{"formula": "Ni4SiGe3", "sg": "Pm", "case": "-2.25% biaxial strain parallel to (010)", "xc": "SevenNet-l3i5 (machine-learned potential)", "mean atomic volume [A^3/atom]": 13.0}
{"formula": "B2 ZnAu", "sg": "Pm-3m", "experiment": "volume 15.48 Å³/atom (diffraction)", "xc": "RPBE", "mean atomic volume [A^3/atom]": 16.7}
{"formula": "Ni2In-type NiMnGe", "case": "+3% strain applied along the [1-100] axis", "xc": "MACE-MPA-0 (machine-learned potential)", "mean atomic volume [A^3/atom]": 13.1}
{"formula": "Zn3Ag", "sg": "P-6m2", "case": "+3.6% biaxial strain parallel to (0001)", "xc": "PET-OMAD-S (machine-learned potential)", "mean atomic volume [A^3/atom]": 15.3}